We ran r2SCAN+U and HSE06 on Mn2 O8 P2 Sr1 (P-1) and found that its electronic permittivity is 2.76, its ionic permittivity is 6.34, its refractive index is 1.66, its birefringence is 0.015, its reflectance below the gap is 0.062 and its electronic polarisability is 15.2 Å³ per formula unit.
When Ir1 La3 O7 (Cmcm) is calculated with PBEsol+U (remark: has imaginary modes), the electronic permittivity is 7.43, the refractive index is 2.73, the birefringence is 0.193, the reflectance below the gap is 0.214, the electronic polarisability is 25.4 Å³ per formula unit and the highest polar longitudinal frequency is 637 cm-1.
When Er1 Na1 Se2 (R-3m) is calculated with HSE, the electronic permittivity is 5.28, the refractive index is 2.30, the birefringence is 0.271, the reflectance below the gap is 0.155 and the electronic polarisability is 14.0 Å³ per formula unit.
When Ge1 O6 Sb1 Sc1 (P42nm) is calculated with HSE, the electronic permittivity is 3.97, the refractive index is 1.99, the birefringence is 0.102, the reflectance below the gap is 0.110 and the electronic polarisability is 11.7 Å³ per formula unit.
When pyrophanite (manganese titanate) (R-3) is calculated with PBEsol+U, the electronic permittivity is 5.94, the ionic permittivity is 17.3, the refractive index is 2.44, the birefringence is 0.206, the reflectance below the gap is 0.175 and the electronic polarisability is 8.05 Å³ per formula unit. Experiment gives it a refractive index of 2.48 (at 589 nm, in the basal plane) and a size of the birefringence of 0.27 (pyrophanite, at 589 nm).
We ran HSE on FeC6N6H4 (P21/c) and found that its electronic permittivity is 2.65, its refractive index is 1.63, its birefringence is 0.055, its reflectance below the gap is 0.057 and its electronic polarisability is 18.7 Å³ per formula unit.
We ran r²SCAN on Ba2 Mo1 N4 Zn1 (Pmmn) and found that its electronic permittivity is 5.98, its ionic permittivity is 10.2, its refractive index is 2.44, its birefringence is 0.226, its reflectance below the gap is 0.176 and its electronic polarisability is 20.7 Å³ per formula unit.
We ran HSE on barium metatantalate (P-31m) and found that its electronic permittivity is 3.52, its refractive index is 1.88, its birefringence is 0.215, its reflectance below the gap is 0.093 and its electronic polarisability is 15.3 Å³ per formula unit.
We ran HSE on Ba2ZnAsN (P21/m) and found that its electronic permittivity is 7.54, its refractive index is 2.75, its birefringence is 0.477, its reflectance below the gap is 0.217 and its electronic polarisability is 21.0 Å³ per formula unit.
When Mg2 Mo1 O7 Se1 (P21) is calculated with HSE, the electronic permittivity is 2.97, the refractive index is 1.72, the birefringence is 0.015, the reflectance below the gap is 0.071 and the electronic polarisability is 14.4 Å³ per formula unit.
When Mo2 N6 Sr3 (Imm2) is calculated with r²SCAN, the electronic permittivity is 6.39, the ionic permittivity is 9.93, the refractive index is 2.53, the birefringence is 0.522, the reflectance below the gap is 0.188 and the electronic polarisability is 27.0 Å³ per formula unit.
When C1 Cd1 F1 O3 Rb1 (P-6c2) is calculated with r²SCAN, the electronic permittivity is 2.56, the ionic permittivity is 3.78, the refractive index is 1.60, the birefringence is 0.123, the reflectance below the gap is 0.053 and the electronic polarisability is 8.73 Å³ per formula unit.
When TmBi2O4Cl (P4/mmm) is calculated with HSE, the electronic permittivity is 4.83, the refractive index is 2.20, the birefringence is 0.137, the reflectance below the gap is 0.140 and the electronic polarisability is 17.6 Å³ per formula unit.
We ran HSE on Ca5NbN5 (Cm) and found that its electronic permittivity is 5.35, its refractive index is 2.31, its birefringence is 0.111, its reflectance below the gap is 0.157 and its electronic polarisability is 25.3 Å³ per formula unit.
When F11 Mn1 Na1 Zr2 (C2/m) is calculated with HSE, the electronic permittivity is 2.11, the refractive index is 1.45, the birefringence is 0.014, the reflectance below the gap is 0.034 and the electronic polarisability is 14.3 Å³ per formula unit.
When Ca2CrRuO6 (C2/m) is calculated with HSE, the electronic permittivity is 6.33, the refractive index is 2.52, the birefringence is 0.039, the reflectance below the gap is 0.186 and the electronic polarisability is 16.9 Å³ per formula unit.
We ran HSE on F10 In3 Tl1 (Pmma) and found that its electronic permittivity is 2.45, its refractive index is 1.57, its birefringence is 0.002, its reflectance below the gap is 0.049 and its electronic polarisability is 16.1 Å³ per formula unit.
When Ag1 Ga5 S4 Se4 (P-42m) is calculated with r²SCAN, the electronic permittivity is 6.28, the ionic permittivity is 3.32, the refractive index is 2.51, the birefringence is 0.011, the reflectance below the gap is 0.184 and the electronic polarisability is 50.1 Å³ per formula unit.
When potassium hexaiodotellurate (P21/c) is calculated with r2SCAN and r2SCAN+rVV10, the electronic permittivity is 5.18, the ionic permittivity is 3.37, the refractive index is 2.28, the birefringence is 0.026, the reflectance below the gap is 0.152 and the electronic polarisability is 51.4 Å³ per formula unit.
When vistepite (Mn4SnH2Si4B2O18) is calculated with HSE, the electronic permittivity is 2.88, the refractive index is 1.70, the birefringence is 0.016, the reflectance below the gap is 0.067 and the electronic polarisability is 31.3 Å³ per formula unit.
We ran HSE on sulvanite-type copper tantalum sulfide and found that its electronic permittivity is 5.23, its refractive index is 2.29, its birefringence is 0.000, its reflectance below the gap is 0.153 and its electronic polarisability is 23.2 Å³ per formula unit. Experimentally, Cu3TaS4 (P-43m) has a refractive index of 2.45 (film, at 477 nm, optical interference fringes).
We ran HSE on scandium dioxide (C2/m) and found that its electronic permittivity is 4.08, its refractive index is 2.02, its birefringence is 0.173, its reflectance below the gap is 0.114 and its electronic polarisability is 3.82 Å³ per formula unit.
We ran r2SCAN and r2SCAN+rVV10 on rock-salt strontium selenide (Fm-3m) and found that its electronic permittivity is 4.72, its ionic permittivity is 5.45, its refractive index is 2.17, its birefringence is 0.000, its reflectance below the gap is 0.136 and its electronic polarisability is 8.03 Å³ per formula unit. Experiment gives it an electronic permittivity of 4.9 (rock-salt) and a refractive index of 2.22 (at 589 nm).
When barium magnesium orthosilicate (P63) is calculated with r²SCAN, the electronic permittivity is 2.80, the refractive index is 1.67, the birefringence is 0.001, the reflectance below the gap is 0.063, the electronic polarisability is 9.42 Å³ per formula unit and the highest polar longitudinal frequency is 997 cm-1.
We ran HSE on Ag1 Mg1 O4 P1 (I-4) and found that its electronic permittivity is 2.53, its refractive index is 1.59, its birefringence is 0.004, its reflectance below the gap is 0.052 and its electronic polarisability is 8.12 Å³ per formula unit.
We ran HSE on Fe1 La1 O6 Ru1 Sr1 (Pc) and found that its electronic permittivity is 6.19, its refractive index is 2.49, its birefringence is 0.055, its reflectance below the gap is 0.182 and its electronic polarisability is 18.5 Å³ per formula unit.
When ZnSnF6 (R-3) is calculated with HSE, the electronic permittivity is 2.17, the refractive index is 1.47, the birefringence is 0.011, the reflectance below the gap is 0.036 and the electronic polarisability is 7.10 Å³ per formula unit.
We ran HSE on Cs1 F1 O7 P2 Si1 (P21) and found that its electronic permittivity is 2.32, its refractive index is 1.52, its birefringence is 0.016, its reflectance below the gap is 0.043 and its electronic polarisability is 12.7 Å³ per formula unit.
When Ca6 Se8 Zr1 (Fm-3m) is calculated with HSE, the electronic permittivity is 5.21, the refractive index is 2.28, the birefringence is 0.000, the reflectance below the gap is 0.153 and the electronic polarisability is 56.1 Å³ per formula unit.
When Ag5 F7 (P-1) is calculated with PBEsol+U (remark: has imaginary modes), the electronic permittivity is 12.7, the refractive index is 3.57, the birefringence is 3.381, the reflectance below the gap is 0.316, the electronic polarisability is 32.9 Å³ per formula unit and the highest polar longitudinal frequency is 414 cm-1.
When As2 Ca1 O8 Sr2 (R-3m) is calculated with HSE, the electronic permittivity is 3.07, the refractive index is 1.75, the birefringence is 0.020, the reflectance below the gap is 0.075 and the electronic polarisability is 17.2 Å³ per formula unit.
When metanatrolite (Na2Al2Si3O10) (C2) is calculated with HSE, the electronic permittivity is 2.35, the refractive index is 1.53, the birefringence is 0.010, the reflectance below the gap is 0.044 and the electronic polarisability is 15.7 Å³ per formula unit.